Calculated properties

Within r2SCAN meta-GGA, BaAu (Pnma) is found to have a mean atomic volume of 33.5 Å³/atom. When it is measured, the volume is 32.83 Å³/atom (diffraction).
Within r2SCAN meta-GGA, ZrTaTiWC4 (Cm) is found to have a mean atomic volume of 11.1 Å³/atom.
Within MACE-MPA-0 (machine-learned potential), intermetallic AgCu5 (#38) is found to have a mean atomic volume of 13.1 Å³/atom.
Within DFT (PBEsol), ordered Si0.5Ge0.5 (#8) is found to have a mean atomic volume of 21.4 Å³/atom.
Within PET-MAD-S 1.6 (machine-learned potential), intermetallic LaZn2GaAl (#44) is found to have a mean atomic volume of 19.4 Å³/atom.
Within MACE-MPA-0 (machine-learned potential), intermetallic V7Ir (#229) is found to have a mean atomic volume of 13.5 Å³/atom.
SrBi2HfSO5 (#1) was studied in MACE-MPA-0 (machine-learned potential), where its mean atomic volume equals 18.3 Å³/atom.
the barium arsenide Ba5As3 (#193) was studied in r2SCAN meta-GGA, where its mean atomic volume equals 37.9 Å³/atom.
Ba2SiSe3S (#4) was studied in DFT (PBEsol), where its mean atomic volume equals 28.6 Å³/atom.
Ba2SrMgSi2 (Pmc21) was studied in r2SCAN meta-GGA, where its mean atomic volume equals 31.9 Å³/atom.
Cs2Rb2AgAuP2 (C2) was studied in PET-OMat-S+D3(BJ) (machine-learned potential), where its mean atomic volume equals 32.2 Å³/atom.
Within DFT (PBEsol), the niobium silicide Nb2Si (#140) is found to have a mean atomic volume of 16.0 Å³/atom.
Within LAK, ordered MgTe0.5S0.5 (#8) is found to have a mean atomic volume of 28.1 Å³/atom.
the yttrium scandium oxide YSc3O6 (#31) was studied in HSE06 hybrid DFT, where its mean atomic volume equals 11.1 Å³/atom.
Within DFT (PBEsol), intermetallic CoNi2 (#15) is found to have a mean atomic volume of 10.4 Å³/atom.
intermetallic Sc4Ir2Rh (#166) was studied in DFT (PBEsol), where its mean atomic volume equals 18.1 Å³/atom.
Within DFT (PBEsol), intermetallic Hf3Sc3Ru4Ni2 (#139) is found to have a mean atomic volume of 15.9 Å³/atom.
Within HSE06 hybrid DFT, CuSbSF2 (#63) is found to have a mean atomic volume of 17.9 Å³/atom.
the indium aluminum phosphide In5AlP6 (#6) was studied in HSE06 hybrid DFT, where its mean atomic volume equals 24.7 Å³/atom.
ordered Cs0.75Rb0.25MgP (#107) was studied in HSE06 hybrid DFT, where its mean atomic volume equals 28.9 Å³/atom.
Ba3SrTaNbO9 (#156) was studied in MACE-MPA-0 (machine-learned potential), where its mean atomic volume equals 16.2 Å³/atom.
Within r2SCAN meta-GGA, the strontium silver germanide Sr2Ag2Ge (#15) is found to have a mean atomic volume of 25.8 Å³/atom.
the rubidium manganese chromium sulfide RbMn4CrS8 (#8) was studied in DFT (PBEsol), where its mean atomic volume equals 16.4 Å³/atom.
Within DFT (PBEsol), BaSrTlInI6 (#146) is found to have a mean atomic volume of 47.2 Å³/atom.
the scandium gallium oxide Sc3GaO (#63) was studied in MACE-MPA-0 (machine-learned potential), where its mean atomic volume equals 16.9 Å³/atom.
intermetallic Cu2PdCo4Ni (#123) was studied in EAM (force field) (remark: doubtful: it relaxed to a cell whose proportions differ from the given one's by over 8%), where its mean atomic volume equals 11.8 Å³/atom.
AuInTe2 (Pccm) was studied in PET-OMat-S+D3(BJ) (machine-learned potential) (remark: doubtful: it relaxed to a cell whose proportions differ from the given one's by over 8%), where its mean atomic volume equals 31.1 Å³/atom.
ordered Cd2SnSe1.5S2.5 (#6) was studied in HSE06 hybrid DFT, where its mean atomic volume equals 28.3 Å³/atom.
Within AM05, Mg2ZnHgTe4 (Pm) is found to have a mean atomic volume of 32.4 Å³/atom.
Within MACE-MPA-0 (machine-learned potential), CuO (P42/mmc) is found to have a mean atomic volume of 11.2 Å³/atom. As measured, CuO (C2/c) has a volume of 9.85 Å³/atom (diffraction).
Within r2SCAN meta-GGA, SnO2 (Fd-3m) is found to have a mean atomic volume of 14.9 Å³/atom. Experimentally, SnO2 (P42/mnm) has a volume of 11.92 Å³/atom (diffraction).
La4SbTe2Se (#10) was studied in r2SCAN meta-GGA, where its mean atomic volume equals 33.1 Å³/atom.